According to PBEsol+D3, Sr₃Ca₃Ga₄As₈ (C2, #5) has a formation energy of -0.90 eV/atom.

At the DFT-r2SCAN level, Rb2TiCl4Br2 (I4/mmm) (remark: without LO-TO splitting) shows a highest zone-center phonon of 333 cm-1.

At the DFT-r2SCAN level, CuAu-ordered silver indium diselenide (remark: doubtful) shows a lattice thermal conductivity along the c axis at 300 K of 1.058 W/(m K). As measured, AgInSe2 (I-42d) has a thermal conductivity of 3 W/(m K) (298 K).

At the r2SCAN+D4 level, RbAg3Te2 (P-3m1) (-0.8% biaxial strain in the (0001) plane) shows a theoretical band gap of 1.82 eV.

According to DFT-PBEsol, CrNb2CN2 (Immm) (-3% biaxial strain in the (010) plane) has a magnetic moment of 0.00 μB/atom.

According to DFT-HSE06, RbTlI2O6 (Pm) has a theoretical smallest direct gap of 4.055 eV.

At the DFT-HSE06 level, HfTiMnAu (P4mm, #99) shows a lowest optical phonon at the zone centre (negative if imaginary) of 91.89 cm⁻¹.

At the SevenNet-0 (machine-learned potential) level, CaPbSeO₆ (P312, #149) shows a shear modulus (Hill average) of 38.36 GPa, a Young's modulus (Hill average) of 100.8 GPa, an elastic constant C11 of 196.1 GPa, an elastic constant C12 of 115.0 GPa, an elastic constant C13 of 43.22 GPa and an elastic constant C33 of 101.1 GPa.

According to DFT-HSE06, Mg₂Sc₂Cu (I4/mmm, #139) (-1% axial strain in the [100] direction) has a volume of 20.9 Å³/atom.

According to DFT-r2SCAN, BaRh₂Sn (R3̄m, #166) has a lattice constant a of 4.575 Å, a lattice constant c of 16.77 Å, a density of 7.567 g/cm³ and a mean distance to the nearest neighbour of 2.788 Å.

At the rVV10 level, Mg₅C (R3̄m, #166) shows a bulk modulus of 37 GPa.

According to r2SCAN+rVV10, SiSe2 (P-3m1) has a volume of 21.7 Å³/atom. Experimentally, SiSe2 (Ibam) has a volume of 28.25 Å³/atom (diffraction).

According to PET-OMAD-S (machine-learned potential), Mg7Se2Te5 (R3m) (+5.4% shear strain between [11-20] and [0001]) has an energy relative to the unstrained cell of 2.835 meV/atom and a shear stress of 0.547 GPa.

According to DFT-PBEsol, MgPbAsP (I2₁2₁2₁, #24) has a shear modulus (Hill average) of 19.66 GPa, a Young's modulus (Hill average) of 51.97 GPa, a Poisson's ratio (Hill average) of 0.322, a longitudinal speed of sound in a polycrystal of 3.833 km/s, a transverse speed of sound in a polycrystal of 1.966 km/s and an elastic Debye temperature of 217.1 K.

At the DFT-r2SCAN level, Ag₃BiS₄ (I4̄2m, #121) shows a formation energy of -0.11 eV/atom.

According to DFT-PBEsol, CdB (R-3m) has a resistivity from phonons at 300 K (in the basal plane) of 8.833 μΩ cm, a resistivity from phonons at 300 K (along c) of 9.369 μΩ cm, an electron-phonon coupling constant λ of 0.991 and an electrons' mean free path at 300 K of 12.05 nm.